{"formula": "L12 TiPt₃", "case": "at 4 gigapascals", "xc": "r2SCAN", "density of states within about 0.2 eV of the Fermi energy [states/eV per atom]": 0.351, "mean magnitude of the group velocity on the Fermi surface [10⁵ m/s]": 2.876}
{"formula": "YAgGe", "sg": "#186", "xc": "LDA (VWN)", "density of states within about 0.2 eV of the Fermi energy [states/eV per atom]": 0.154}
{"formula": "VFe₄Pd", "sg": "#216", "xc": "WC", "remark": "doubtful", "density of states within about 0.2 eV of the Fermi energy [states/eV per atom]": 1.043, "spin polarization near the Fermi level [%]": -15.46, "largest on-site spin moment [μB]": 2.031}
{"formula": "Ti₂InB₆", "sg": "#166", "xc": "vdW-DF-cx", "density of states within about 0.2 eV of the Fermi energy [states/eV per atom]": 0.210}
{"formula": "Sb₂B₃P₄As", "sg": "#160", "case": "at the lattice parameters of Al₂B₃P₄As", "xc": "r²SCAN+D3(BJ)", "density of states within about 0.2 eV of the Fermi energy [states/eV per atom]": 0.197}
{"formula": "ThCr2Si2-type LaCo2P2", "sg": "I4/mmm", "case": "at 2 GPa", "xc": "HSE06", "density of states within about 0.2 eV of the Fermi energy [states/eV per atom]": 0.430, "spin polarization near the Fermi level [%]": 10.53, "largest on-site spin moment [μB]": 0.904, "experiment": "LaCo2P2 (I4/mmm) at ambient pressure: ordered moment 0.46 μB (single crystal, for Co, 2 K, spontaneous magnetisation per Co)"}
{"formula": "Ta₂Pt₃", "sg": "#139", "xc": "PBEsol", "density of states within about 0.2 eV of the Fermi energy [states/eV per atom]": 0.553, "Hill-averaged shear modulus GH [GPa]": 110.7, "E_VRH [GPa]": 291.5, "second-order elastic constant C11 [GPa]": 455.4, "second-order elastic constant C12 [GPa]": 126.6, "second-order elastic constant C13 [GPa]": 202.9}
{"formula": "Mn₂FeGe", "sg": "#216", "xc": "HSE12", "density of states within about 0.2 eV of the Fermi energy [states/eV per atom]": 0.364, "spin polarization near the Fermi level [%]": -54.78, "largest on-site spin moment [μB]": 4.334}
{"formula": "MgPd₂Al", "sg": "#225", "xc": "optB88-vdW", "density of states within about 0.2 eV of the Fermi energy [states/eV per atom]": 0.376, "mean magnitude of the group velocity on the Fermi surface [10⁵ m/s]": 9.326}
{"formula": "Lu2SbTe", "sg": "R3m", "xc": "optB88-vdW", "density of states within about 0.2 eV of the Fermi energy [states/eV per atom]": 0.596, "mean magnitude of the group velocity on the Fermi surface [10⁵ m/s]": 3.562}
{"formula": "MgHg3RhNi", "sg": "C2/m", "case": "at 12 GPa", "xc": "optB88-vdW", "density of states within about 0.2 eV of the Fermi energy [states/eV per atom]": 0.413}
{"formula": "Pt₇Ga", "sg": "#225", "case": "at the lattice parameters of Rh₇Ga", "xc": "OFR2", "remark": "doubtful", "density of states within about 0.2 eV of the Fermi energy [states/eV per atom]": 0.982}
{"formula": "HfN", "sg": "P63/mmc", "xc": "r²SCAN-L", "density of states within about 0.2 eV of the Fermi energy [states/eV per atom]": 0.265, "mean magnitude of the group velocity on the Fermi surface [10⁵ m/s]": 5.126}
{"formula": "CaZrBi₂", "sg": "#166", "case": "-1.2% axial strain in the [11̄00] direction", "xc": "PBEsol", "density of states within about 0.2 eV of the Fermi energy [states/eV per atom]": 0.283, "mean magnitude of the group velocity on the Fermi surface [10⁵ m/s]": 5.778, "energy difference ΔE with respect to the unstrained lattice [meV/atom]": 0.644, "uniaxial tensile stress (negative in compression) [GPa]": -0.584}
{"formula": "B27 TiSi", "case": "+1.6% biaxial (100) strain at constant perpendicular cell length", "xc": "v2-sregTM", "density of states within about 0.2 eV of the Fermi energy [states/eV per atom]": 0.308}
{"formula": "Ca₂Ir₃Si", "sg": "#166", "xc": "LDA", "density of states within about 0.2 eV of the Fermi energy [states/eV per atom]": 0.615}